DFT results

r2SCAN meta-GGA predicts that a (010) slab of barium orthotitanate (space group P21/c) has an ionization potential (IP) of 4.54 eV. r2SCAN meta-GGA predicts that PdHf8Ge4Te8 (space group R3m) has a crystal density of 8.51 g/cm^3, an E_compound − E_competing phases of 86 meV atom⁻¹, a cohesive energy of the solid of 5.03 eV atom⁻¹ and a density of states at the Fermi level of 0.28 per eV per atom. PBE0 predicts that CuAu-ordered copper indium sulfide has a net spin moment of 0.00 μ_B/atom. r2SCAN meta-GGA gives TbZr2Co9 (space group R-3m) (remark: 4f moments left out) a maximum local moment m_max of 1.78 μ_B, a magnetization of 0.81 T, a magnitude of the spin polarization at the Fermi level of 51 % and an energy advantage of parallel spin alignment over the best alternative arrangement of 53 meV per magnetic atom. r2SCAN meta-GGA predicts that RbInHfO4 (space group Pm) has a calculated band gap of 3.60 eV. r2SCAN meta-GGA gives Ni16CuSn4PTeSe (space group I4mm) a crystal density of 8.98 g/cm^3, a cohesive energy of the solid of 4.36 eV atom⁻¹ and a density of states at the Fermi level of 0.439 per eV per atom. a calculation of Ce³⁺'s light (r²SCAN+U ΔSCF and a learned potential's force constants) gives yttrium oxyiodide (space group P4/nmm) a width of each of the two Ce³⁺ emission bands at 300 K of 171 meV. r2SCAN meta-GGA gives Zr24OsW7N48 (space group Cm) a formation enthalpy of -1.37 eV atom⁻¹. r2SCAN meta-GGA gives Ti2Co2SnTe (space group I-42d) a crystal density of 7.59 g/cm^3, an E_compound − E_competing phases of -22 meV atom⁻¹ and a cohesive energy of the solid of 4.60 eV atom⁻¹. r²SCAN+U predicts that LiCrV4O12 (space group C2/c) has a formation enthalpy of -2.34 eV atom⁻¹. r²SCAN+rVV10 predicts that La12W4O25Cl10 (space group P1) has a formation enthalpy of -3.27 eV atom⁻¹. r2SCAN meta-GGA predicts that Tm6Ni12Zn4C (space group Im-3m) (spin polarization neglected) has a volume per atom of 14.3 Å³/atom. r²SCAN+rVV10 gives Ta3S2 (space group Aem2) a formation enthalpy of -0.89 eV atom⁻¹. r2SCAN meta-GGA gives a (010) slab of CrAl2C2 (space group C2) an E_surf of 1.93 J/m2. r2SCAN meta-GGA predicts that the (101) surface of PbB2O4 (space group P2/c) (remark: perhaps lowered by a distortion) has an E_surf of 0.17 J/m2. r2SCAN meta-GGA predicts that KV6Si8O24 (space group C2/m) has an E_compound − E_competing phases of 13 meV atom⁻¹ and a density of states at the Fermi level of 0.27 per eV per atom. r2SCAN meta-GGA predicts that Ba5Cu2Cr2O7Te2 (space group I4/mmm) has a volume per atom of 18.5 Å³/atom. r2SCAN meta-GGA gives a (10-1) slab of Sr2Ni2GeP (space group P21) (spin polarization neglected) an E_vac − E_F of 2.30 eV. r2SCAN meta-GGA predicts that a (0001) slab of TiNi6Pt4ZnAl8 (space group P-6m2) (remark: on the Ni side of (0001), next to Al and Ni) has a r2SCAN dissociative adsorption energy of CH4 (adjacent fragments) of 0.67 eV. HSE06 hybrid DFT predicts that NaMgP (space group P4/nmm) has a net spin moment of 0.00 μ_B/atom. evGW0 from r²SCAN predicts that Sr3Sn2O7 (space group Cmc21) has a minimum vertical QP gap in eigenvalue-only self-consistent GW with fixed W (evGW0) of 5.12 eV. r²SCAN+U+rVV10 predicts that W5Re2O22 (space group P-1) has a compression modulus of 41 GPa. r2SCAN meta-GGA predicts that V4CdC2 (space group P-3m1) (face: (1 0 5)) has a {105} Wulff area fraction of 29 %. r2SCAN meta-GGA predicts that YWN3 (space group C2/c) has a volume per atom of 15.2 Å³/atom.